Simulation summary

| compound | space group | system | method | result | experimental value |
|---|---|---|---|---|---|
| FeB-type ZrSi | - | - | PBEsol, quasi-harmonic to first order | orientationally averaged linear TEC α at T = 300 K (GGA-PBEsol) 7.2 ppm/°C; linear thermal expansivity α averaged from 300 K to 1000 K using the PBEsol functional 7.9 ppm/°C; average Grüneisen parameter at 300 K (PBEsol) 1.53 | ZrSi (phase not stated): linear thermal expansion coefficient 8.3 10⁻⁶/K |
| tetragonal Cs₂PdAuCl₅ | #123 | - | HSE06 | mean atomic volume 31.7 Å^3/atom | - |
| tetragonal Li₂Th₃As₂O₄ | #139 | temperature: 300 | Boltzmann equation in PET-MAD, on a structure that the potential relaxed and DFT didn't | fractional contribution of the wave-like channel to κ_ph at T = 300 K from the BTE using a machine-learning potential (MLP) 4 %; fractional four-phonon scattering rate Γ_4/Γ_tot of heat-carrying phonons at 300 K from the Boltzmann transport equation (BTE) using an ML interatomic potential 6 %; phonon mean free path at 50% cumulative lattice thermal conductivity at 300 K (BTE, machine-learning potential) 18.7 nm | - |
| Li4SrP2 | P63/mmc | temperature: 600, bands: hse06, doping: 20 | Boltzmann transport with scattering in proportion to the density of states (r²SCAN's bands fitted to HSE06's, with spin-orbit coupling) | thermopower at 600 K for electron doping of 10²⁰ cm⁻³ in the DOS scattering model -195 μV K⁻¹; thermopower at p = 10²⁰ cm⁻³ and T = 600 K with a scattering rate proportional to the density of states 171 μV K⁻¹ | - |
| NaCa4Nb3S12 | P21/c | gap: HSE06, wavelength: 589, thickness: 500 | r²SCAN with independent particles and HSE06's gap | spread in the absorption edge across light polarizations 0.02 eV; α at λ = 589 nm 0.00 per μm; maximum theoretical power conversion efficiency (PCE) of a solar absorber layer 500 nm thick 3.4 %; independent-particle electronic dielectric constant 5.02; Abbe number (ν_d) 9.5 | - |
| hexagonal NdNi₄B | #191 | - | r²SCAN | E_form -0.40 eV/atom | - |
| monoclinic LiAuAs₂I₈ | #5 | - | r²SCAN | mean atomic volume 38.0 Å^3/atom | - |
| hexagonal Ti₃O | #182 | - | r²SCAN | mean atomic volume 13.6 Å^3/atom | Ti3O (P-31c): volume 13.72 Å³/atom (diffraction) |
| tetragonal CsHgCl₃ | #123 | - | r²SCAN+rVV10 | mean atomic volume 29.6 Å^3/atom | CsHgCl3 (P21/c): volume 31.11 Å³/atom (diffraction) |
| tetragonal LiLaF₄ | #88 | - | r²SCAN | mean atomic volume 13.7 Å^3/atom | - |
| tetragonal MgNb₂Si₂ | #127 | wavelength: 633, thickness: 10 | PBEsol | lowest of the three principal plasma energies 2.75 eV; intermediate-to-maximum principal plasma frequency ratio 0.60; R(633 nm) 46 %; −Re(ε)/Im(ε) at a wavelength of 633 nm 0.00; L* value 76; a* -4 | - |
| NaI | P63/mmc | - | HSE06 | calculated band-gap energy 4.73 eV | NaI (phase not stated): band gap 5.9 eV (Tl-activated phosphor host) |